hexagonal ZrCuGe (P-62m, no. 189) by MACE-MPA-0 (machine-learned potential) → Voigt–Reuss–Hill shear modulus 62.87 GPa, isotropic Young's modulus in the Voigt–Reuss–Hill (VRH) scheme 162.0 GPa, elastic modulus C11 172.2 GPa, elastic modulus C12 82.20 GPa, elastic modulus C13 112.8 GPa, elastic modulus C33 213.4 GPa
CdY2Ag (Fm-3m) by PET-OMAD-S (machine-learned potential) → formation energy per atom -0.35 eV per atom
tetragonal Mn2GaBi3 (P-4m2, no. 115) by r²SCAN → crystal density 9.496 g/cm^3, mean distance to the closest neighbouring atom 2.943 angstrom, lattice parameter a 4.166 angstrom, c 8.125 angstrom, average distance from the Mn site to its 9 nearest neighbors 3.025 angstrom
rhombohedral Ga2Al3N3P2 (R3m, no. 160), under an applied pressure of 2.5 GPa by PBEsol → frequency of the lowest Γ-point optical mode (negative values denote imaginary frequencies) 60.65 cm^-1
tetragonal Ca2La4Sn2AsN (I4/mmm, no. 139) by WC → V/N 29.2 A^3/atom
trigonal Rb6Te2SeS (P3, no. 143) by PBEsol → frequency of the lowest Γ-point optical mode (negative values denote imaginary frequencies) 49.75 cm^-1, one-third of the trace of the high-frequency dielectric tensor 3.971, direction-averaged n(0) 1.993, refractive index difference ne − no 0.118
monoclinic Mg4TaNbN6 (Cm, no. 8), under an applied pressure of 10 GPa by SCAN+rVV10 → V/N 11.4 A^3/atom
orthorhombic ordered In1.5Al0.5P (Ibam, no. 72), at the lattice parameters of Na3AlP2 by PBEsol → frequency of the lowest Γ-point optical mode (negative values denote imaginary frequencies) -71.32 cm^-1
orthorhombic Ag4Al3 (Immm, no. 71), -1% equibiaxial strain in (001) by PET-MAD-S 1.6 (machine-learned potential) → frequency of the lowest Γ-point optical mode (negative values denote imaginary frequencies) 50.03 cm^-1
triclinic KGaSiSeS3 (P1, no. 1) by r²SCAN (remark: doubtful) → mh* (harmonic average over directions) 2.253 m_e
hexagonal TiPtAl (P6_3/mmc, no. 194), under uniaxial strain of +2.4% in the [11-20] direction by r²SCAN → lattice parameter a 4.409 angstrom, c 5.401 angstrom, crystal density 9.710 g/cm^3, mean distance to the closest neighbouring atom 2.591 angstrom, smallest first-neighbour distance of aluminum 2.536 angstrom, maximum first-shell bond length around aluminum 2.917 angstrom; vs experiment: unstrained TiPtAl (P63/mmc): a = 4.393, c = 5.484 Å (single crystal, single-crystal X-ray diffraction)
monoclinic Al3InPAsSb2 (Cm, no. 8) by r²SCAN → CBM effective mass 0.17 m_e
Ag2SiSe3 (Cmc21) by r²SCAN → formation energy per atom -0.32 eV per atom
SnGe2SiO8 (P2/m) by PBEsol → low-frequency dielectric constant 13.5
orthorhombic Ti2Cr2CN (Imma, no. 74) by MACE-MPA-0 (machine-learned potential) → formation energy per atom -0.88 eV per atom
tetragonal ordered Ge0.1Si0.9 (I-4, no. 82) by GFN1-xTB (tight binding) (remark: doubtful) → CBM effective mass 0.37 m_e
FeSi2 (P4/mmm), +2% uniaxial strain along [001], other dimensions held by vdW-DF3-opt1 → frequency of the lowest Γ-point optical mode (negative values denote imaginary frequencies) 219.5 cm^-1
Ga2Al3As5 (Cm), at 2 GPa by mBEEF → V/N 22.3 A^3/atom
rhombohedral LuLaC2 (R-3m, no. 166) by PBEsol → average DOS within approximately ±0.2 eV of the Fermi level 1.239 states/eV per atom, Voigt–Reuss–Hill shear modulus 29.55 GPa, isotropic Young's modulus in the Voigt–Reuss–Hill (VRH) scheme 81.37 GPa, elastic modulus C11 170.2 GPa, elastic modulus C12 73.90 GPa, elastic modulus C13 84.06 GPa
LiRu (P-6m2) by AM05 → basal-plane ρλ 3.614 10⁻¹⁶ Ω m², ρλ product along [001] 720.0 10⁻¹⁶ Ω m²
Heusler FeCo2Ga by SOGGA → average DOS within approximately ±0.2 eV of the Fermi level 0.290 states/eV per atom, average Fermi velocity 5.849 10⁵ m/s, spin polarization near EF 49.64 %, highest spin magnetic moment among all atomic sites 2.723 μ_B
tetragonal Al4PAs2Sb (P-42m, no. 111) by PET-OMat-S (machine-learned potential) (remark: without LO-TO splitting) → top zone-centre optical mode 379 cm^-1
zinc-blende magnesium telluride, under uniaxial strain of +1.2% in the [110] direction by PBEsol on HSE06 bands+SOC → electron mobility averaged over all directions at room temperature 432.9 cm² V⁻¹ s⁻¹, longitudinal electron mobility (parallel to stress, 300 K) 439.4 cm² V⁻¹ s⁻¹, average electron mobility perpendicular to the stress at room temperature 429.7 cm² V⁻¹ s⁻¹, directionally averaged hole mobility at room temperature 36.32 cm² V⁻¹ s⁻¹, longitudinal hole mobility μh (along the stress, T = 300 K) 24.33 cm² V⁻¹ s⁻¹, average μh normal to the stress axis at room temperature 42.31 cm² V⁻¹ s⁻¹
rhombohedral TiMoC (R-3m, no. 166) by PBEsol → average DOS within approximately ±0.2 eV of the Fermi level 0.841 states/eV per atom, direction-averaged Drude plasma frequency 3.428 eV, in-plane Drude plasma frequency 3.876 eV, Drude ħω_p (c-axis component) 2.279 eV, ρ × λ (directional average) 12.12 10⁻¹⁶ Ω m², basal-plane ρλ 9.729 10⁻¹⁶ Ω m²